Simulation summary

WS2 (tungsten disulphide), free-standing 2D crystal by HSE06@PBE -> E_vac − E_VBM 5.90 eV
Sn8Cu5Au3 in Pm by PET-OMat-S (machine-learned potential) -> incompressibility 73 GPa
ordered Nb0.5Ta0.5 in P4/mmm by GGA-PBEsol -> softest optical mode frequency at q = 0 (negative if unstable) 118.0 cm^-1
Zn2Cd2Be3Se7 in R3m by r²SCAN -> theoretical energy band gap 1.75 eV
ZrS2 in P-3m1 by LDA (remark: without LO-TO splitting) -> highest-frequency Γ mode without LO–TO splitting 329 cm^-1; vs experiment: highest zone-centre phonon = 332.7 cm⁻¹ (1T trigonal (phase I), powder, Raman scattering)
CdSnAs2 (cadmium tin diarsenide) in R-3m by GGA-PBE -> cell volume per atom 23.4 Å³/atom
GaBAsSb in R3m by PBE+D3 (remark: without LO-TO splitting) -> highest-frequency Γ mode without LO–TO splitting 597 cm^-1
W2TiRuO8 in P2/m, +3% biaxial strain in the (001) plane by GGA-PBE -> largest Ru–ligand distance in the first coordination shell 2.073 Å, out-of-plane strain normal to (001) -3.812 %
NiPtGeSi in P4mm by WC (remark: doubtful: it includes the strain energy of another functional's geometry) -> E_form -0.40 eV/atom
ordered Hg0.5Zn0.5Se0.5Te0.5 in R3m by vdW-DF-cx -> cell volume per atom 29.3 Å³/atom
ZrTa2N3 in P-62m, lattice fixed to that of Ta2NbN3 by GGA-PBE -> DOS near EF (about ±0.2 eV) 0.249 states/eV per atom
Mn3Co4 in R-3m, -2% biaxial strain in the (0001) plane by LDA -> out-of-plane strain normal to (0001) 0.957 %